Within r2SCAN+rVV10, Ca5Sb3 (P63/mcm) is found to have a density of 3.85 g/cm³, an energy above competing phases of 10 meV/atom, a cohesive energy of 3.62 eV/atom and a states at Fermi level of 0.10 per eV per atom.
Within the study of adsorption in BEEF-vdW (on RPBE's structures), the (001) surface of GdCd2Sn (P4/mmm) is found to have a spread of the adsorption energy of H over BEEF-vdW's ensemble of 0.08 eV.
Within HSE06, Nb2Pb2O7 (#36) is found to have a formation energy of -2.20 eV/atom.
Within r²SCAN, La2Si3O9 (#176) is found to have a density of 4.16 g/cm³, an energy above competing phases of 42 meV/atom and a cohesive energy of 6.72 eV/atom.
Within HSE06, Zr4AlCa4Ge7O28 (#1) is found to have a calculated band gap of 1.87 eV.
Ga3ZnTi4 (110) (#69) was studied in r²SCAN, where its surface energy equals 1.80 J/m2.
Within the study of doping limits (r2SCAN, against HSE06's band edges), In2Zn5Ba3O11 (#216) is found to have a n-type doping limit below the conduction-band bottom of -0.30 eV and a p-type doping limit above the valence-band top of 0.74 eV.
PbPd2BaAs (114) (#139) was studied in r²SCAN, where its surface energy equals 0.63 J/m2.
Mn5SiB2 (001) (#140) (slab: large) was studied in RPBE, where its adsorption energy of H by RPBE equals -0.42 eV, its adsorption energy of S by RPBE equals -2.39 eV and its adsorption energy of H less that of S by RPBE equals 1.96 eV.
The (0001) surface of Bi2In2Se5 (P-3m1) was studied in r2SCAN+rVV10, where its surface energy equals 0.14 J/m2.
Zn3Pd4Y2 (041) (#64) was studied in r²SCAN, where its surface energy equals 1.31 J/m2.
Within r2SCAN+rVV10, AuI (#138) is found to have a volume of 31.9 Å³/atom. When it is measured, the volume is 32.48 Å³/atom (diffraction).
Within r²SCAN, Fe2Pd5 (I4/mmm) (remark: the magnetic order is undecided) is found to have a largest atomic moment of 3.35 μB, a magnetisation of 0.93 T, a size of the spin polarisation at Fermi level of 54 % and a lead of parallel spins over the best other order of 0.0 meV per magnetic atom.
Within r2SCAN+U, Ni2V2O7 (P21/c) is found to have a swelling on filling with Li of 2.6 %, a mean voltage on filling with Li of 1.97 V, an energy above rivals once filled with Li of 87 meV per atom, a Li atoms taken up per formula unit of 1 and a mean binding energy of Li in the voids of 1.97 eV.
Within the study of adsorption in the RPA (on RPBE's orbitals and structures), the (010) surface of Ho2Ni2Pb (Cmmm) is found to have an energy of CO on one atom less that at its best other site, in the RPA of 0.32 eV.
Within r²SCAN, Al2MgSiN4 (#31) is found to have an electronic permittivity by r2SCAN of 4.14.
The (10-10) surface of Ba3Bi2MgO9 (P63/mmc) was studied in r2SCAN+rVV10, where its surface energy equals 1.19 J/m2.
Within HSE06+D3, Sb2OSe2 (#129) is found to have a formation energy of -0.53 eV/atom.
The (10-1) surface of Sc6O5 (C2/m) was studied in r²SCAN (remark: on (10−1), next to Sc), where its barrier to splitting adsorbed H2 in r2SCAN equals 0.35 eV, its barrier to splitting gaseous H2 in r2SCAN equals 0.182 eV, its energy of H2's fragments side by side in r2SCAN equals -0.88 eV and its transition-state energy for splitting H2 in r2SCAN equals 0.18 eV.
Ga7AuCu8O16 (#1) was studied in r²SCAN, where its largest atomic moment equals 0.45 μB, its magnetisation equals 0.06 T and its lead of parallel spins over the best other order equals 7 meV per magnetic atom.
Sn15TiCa8O40 (#8) was studied in HSE06, where its magnetic moment equals 0.00 μB/atom.
Ni16MnSn15O48 (R3) was studied in r2SCAN+U, where its density equals 6.65 g/cm³ and its energy above competing phases equals 55 meV/atom.
The F_i defect in IrSc6O12 (#148) was studied in r²SCAN, where its volume that one added F atom takes up equals 9.4 Å³ and its change of the cell's net moment with one F atom added equals 1 μB.
patronite VS4 was studied in r2SCAN+rVV10, where its magnetic moment equals 0.00 μB/atom.